First-principles data

At the PBE level, SnIn3Y4 in Im-3m, cubic shows a volume per atom of 26.9 Å3/atom.

Measurements on TiPt3 (P-3m1) find a volume of 14.61 Å³/atom (diffraction). At the PBE level, D024 TiPt3 in P63/mmc shows a volume per atom of 15.4 Å3/atom.

Experiment gives Hg3Tl2S4 (C2/c) a volume of 25.07 Å³/atom (293 K, diffraction). According to r2SCAN, Hg3Tl2S4 in C2/c, monoclinic has a volume per atom of 26.9 Å3/atom.

At the r2SCAN+rVV10 level, Tl4OBr2 in I4/mmm, tetragonal shows a volume per atom of 32.6 Å3/atom.

At the r2SCAN+rVV10 level, PtNa2C2 in P-3m1, trigonal shows a volume per atom of 17.7 Å3/atom.

At the r2SCAN level, Zn8MgP6 in C2/m, monoclinic (spin polarisation off) shows a volume per atom of 17.4 Å3/atom.

At the r2SCAN level, FeW2N5 in C2221 shows a volume per atom of 15.6 Å3/atom.

At the r2SCAN level, SnZnNiY6 in Immm, orthorhombic shows a volume per atom of 26.7 Å3/atom.

According to r2SCAN+rVV10, PdMnAs in F-43m, cubic has a volume per atom of 17.5 Å3/atom.

According to r2SCAN, Sr2SiS4 in P21/m has a volume per atom of 24.6 Å3/atom.

At the r2SCAN+U level, VNiF6 in P-1, triclinic shows a volume per atom of 12.1 Å3/atom.

At the r2SCAN level, K3InBrCl3 in Pm-3m shows a volume per atom of 32.7 Å3/atom.

When AgTlTe (Pnma) is measured, the volume is 27.63 Å³/atom (diffraction). At the PBE level, AgTlTe in P-62m, hexagonal shows a volume per atom of 28.4 Å3/atom.

According to r2SCAN, Fe5Mn4Mg2Ge9 in Cmm2, orthorhombic has a volume per atom of 14.2 Å3/atom.

According to r2SCAN, SnAgCa in P-6m2, hexagonal has a volume per atom of 24.6 Å3/atom.

According to r2SCAN, Sn2AuMn5 in P4/mmm, tetragonal has a volume per atom of 17.3 Å3/atom.